DFT results

Hg5SSe3Te (Imm2) by r²SCAN+rVV10 => formation enthalpy -0.21 eV per atom
cubic LaB₆ (Pm3̄m) by LDA => DOS near EF (about ±0.2 eV) 0.117 states/eV per atom
TiCo (P-6m2) by SevenNet-l3i5 (machine-learned potential) (remark: doubtful: it relaxed to a cell whose proportions differ from the given one's by over 8%) => volume per atom 13.6 A^3/atom
orthorhombic ordered W₀.₇₅Mo₀.₂₅S₂ (Pmm2), under biaxial strain of -0.8% in the (010) plane by HSE06@PBE => calculated lowest direct bandgap 1.899 eV [measured: W0.75Mo0.25S2 (alloy, P63/mmc): optical gap 1.9 eV (1 layer, reflectance contrast at room temperature)]
cubic BaTiO3 (Pm-3m), -1% uniaxial strain along [001] by PET-MAD-S 1.6+D3(BJ) (machine-learned potential) => elastic strain energy 1.064 meV per atom, uniaxial stress (+ tensile, − compressive) -2.714 GPa
hexagonal Mn₂PCl (P6̄m2), at the lattice parameters of Mn₂AsCl by PBE+rVV10L => magnetic moment per atom 0.00 μB per atom
trigonal ordered Si₀.₃₇₅Ge₀.₆₂₅ (P3m1) by PET-OMat-S (machine-learned potential) => formation enthalpy 0.02 eV per atom
tetragonal MgLaLuO₄ (I4mm) by PBEsol => volume per atom 12.4 A^3/atom
orthorhombic ordered W₀.₅Mo₀.₅N (Imm2), [010] axis strained uniaxially by -2.4% by PBE => volume per atom 10.2 A^3/atom
Ta6Cr3Ni3C2 (Imm2) by PBE => volume per atom 13.3 A^3/atom
orthorhombic SiO₂ (Ima2), [100] axis strained uniaxially by -0.75% by PBEsol => d_max from O to its first coordination shell 1.623 Å, mean strain normal to the load axis 0.393 %
zinc-blende ZnSe (F-43m) by RPBE+D3 => volume per atom 22.8 A^3/atom [measured: volume 22.55 Å³/atom (diffraction)]
hcp Pd (P63/mmc) by PBEsol (remark: without LO-TO splitting) => highest optical phonon frequency at Γ 226 1/cm
orthorhombic K₄ZnBi₂ (C222₁) by PET-OMat-S (machine-learned potential) => volume per atom 42.9 A^3/atom [measured: volume 40.82 Å³/atom (293 K, diffraction)]
rhombohedral IrCo₃GeSi₃ (R3), 3 GPa by SevenNet-l3i5 (machine-learned potential) => volume per atom 11.8 A^3/atom
tetragonal HfO₂ (P4₂/nmc), under biaxial strain of +1.5% in the (001) plane by PBEsol => orientationally averaged electronic relative permittivity εr,∞ 5.149 [measured: unstrained HfO2 (phase not stated): electronic permittivity 4 (refractive index squared)]